Hf2AlSn3 in Amm2
functional: r2SCAN meta-GGA
ΔH$_f$: -0.3 eV/atom

Ca$_4$Pd in I4$_1$/amd, No. 141
functional: r2SCAN meta-GGA
shear modulus: 13.6 GPa
modulus of elasticity: 34.6 GPa
Poisson ratio (ν): 0.27
density: 2.50 g cm⁻³
bulk modulus: 25.0 GPa
universal anisotropy: 0.14

Rb$_2$ZrCl$_4$F$_2$ in C2/m, No. 12
functional: r2SCAN+rVV10
b-axis electron effective mass: 1.1 m_0
electron mass 21° off the [10$\bar{1}$] direction: 8.5 m_0

Y$_2$Ir$_2$Al in Immm, No. 71
functional: r2SCAN meta-GGA
reflectance at a wavelength of 450 nm: 42 %
reflectance at a wavelength of 550 nm: 43 %
reflectance at a wavelength of 633 nm: 50 %
reflectance at a wavelength of 650 nm: 51 %

Mg$_6$GaSi in Amm2, No. 38
functional: r2SCAN meta-GGA
ΔH$_f$: 0.0 eV/atom

Y4C2P in Cmcm
functional: r2SCAN meta-GGA
shear modulus: 65.1 GPa
modulus of elasticity: 160 GPa
Poisson ratio (ν): 0.23
density: 4.88 g cm⁻³
bulk modulus: 99.5 GPa
universal anisotropy: 0.18

Ti$_4$Pt$_2$Zn$_5$ in P2/m, No. 10
functional: r2SCAN meta-GGA
absolute local spin moment on Ti including SOC: 0.70 Bohr magnetons
net μ$_{spin}$ (SOC): 0.05 μB per formula unit

Y$_2$AuIn$_3$ in Pmm2, No. 25
functional: r2SCAN meta-GGA
net μ$_{spin}$ (SOC): 0.40 μB per formula unit

Co$_3$Fe$_4$(PO$_4$)$_6$ in P$\bar{1}$, No. 2
functional: r2SCAN+U
O 2p orbital occupancy per atom: 5.1
oxygen 2p band centre (filled states only, valence band top at zero): -3.58 eV

MnNi$_6$Zn$_3$ in P2$_1$/m, No. 11
functional: r2SCAN meta-GGA
net magnetization: 0.6 μB per atom

RhAl2 in Fd-3m
functional: r2SCAN meta-GGA
interband part of Im ε(ω) at a photon energy of 0.5 eV: 37
interband part of Im ε(ω) at a photon energy of 0.75 eV: 26
interband part of Im ε(ω) at a photon energy of 1 eV: 10
interband part of Im ε(ω) at a photon energy of 1.25 eV: 13
interband part of Im ε(ω) at a photon energy of 1.5 eV: 23
interband part of Im ε(ω) at a photon energy of 2 eV: 25

cubic BaTiO3 in Pm-3m
functional: r2SCAN meta-GGA
average volume per atom: 13 Å³/atom
measured: volume = 12.87 Å³/atom (diffraction)

FeNi$_6$Ag in P4/mmm, No. 123
functional: r2SCAN meta-GGA
reflectance at a wavelength of 450 nm: 64 %
reflectance at a wavelength of 550 nm: 70 %
reflectance at a wavelength of 633 nm: 71 %
reflectance at a wavelength of 650 nm: 71 %

Mn$_2$FeI$_6$ in C2/m, No. 12
functional: r2SCAN+U+rVV10
Weiss temperature θ$_W$: -4.0 K

Fe4Ge in I4/m
functional: r2SCAN meta-GGA
saturation magnetization: 1.97 T
spin polarization at the Fermi level: -34 %

Ti$_6$O in P$\bar{3}$1c, No. 163
functional: r2SCAN meta-GGA
interband part of Im ε(ω) at a photon energy of 3 eV: 17
interband part of Im ε(ω) at a photon energy of 5 eV: 6.3

La$_2$Rh$_4$AgSb$_3$ in P$\bar{4}$m2, No. 115
functional: r2SCAN meta-GGA
intraband plasma frequency: 3.04 eV
rms band velocity at the Fermi level: 4.32 ×10⁵ m/s
figure of merit ρ$_{0λ}$: 24.9 ×10⁻¹⁶ Ω m²
smallest principal plasma frequency: 2.41 eV
maximum plasma energy ħω_p: 3.31 eV
product of bulk resistivity and mean free path (ρ$_{0λ}$) along the optimal axis: 20.1 ×10⁻¹⁶ Ω m²

ordered ScTe$_{0.25}$Se$_{0.75}$ in Pmmm, No. 47
functional: r2SCAN meta-GGA
Sc 3d orbital occupancy per atom: 2.0
centroid of the occupied Sc 3d PDOS (E$_F$ = 0): -3.09 eV
Te 5s orbital occupancy per atom: 1.7
centroid of the occupied Te 5s PDOS (E$_F$ = 0): -13.12 eV
Te 5p orbital occupancy per atom: 4.7
centroid of the occupied Te 5p PDOS (E$_F$ = 0): -4.68 eV

Y2AlSn2 in Immm
functional: r2SCAN meta-GGA
theoretical E$_{gap}$: 0.0 eV

Mg2MnTaO6 in P1
functional: r2SCAN+U
K/G: 1.91
longitudinal wave velocity: 7.01 km/s
v$_t$: 3.89 km/s
Debye velocity: 4.34 km/s
θ$_{Debye}$: 587 K
glass limit of κ$_{lat}$: 1.7 W m⁻¹ K⁻¹

silver nitrate in R3c, No. 161
functional: r2SCAN meta-GGA
shear modulus: 7.9 GPa
modulus of elasticity: 21.9 GPa
Poisson ratio (ν): 0.39
density: 4.49 g cm⁻³
bulk modulus: 28.2 GPa
universal anisotropy: 2.9
measured: AgNO3 (Pbca): density = 4.35 g/cm³ (298 K), bulk modulus = 28.8 GPa

K$_2$BaCe$_3$O$_8$ in R3m, No. 160
functional: r2SCAN meta-GGA
convex hull distance ΔE$_{hull}$: 88 meV atom⁻¹
crystal binding energy relative to isolated atoms: 5.81 eV/atom
density: 4.66 g cm⁻³

ScTiNiIr in F$\bar{4}$3m, No. 216
functional: r2SCAN meta-GGA
color coordinate L*: 71
a* (CIELAB colour): 5
b* coordinate in CIELAB colour space: 3
metric chroma C*$_{ab}$: 6

RbTl$_2$I$_3$ in I4/mmm, No. 139
functional: r2SCAN+rVV10
average volume per atom: 44 Å³/atom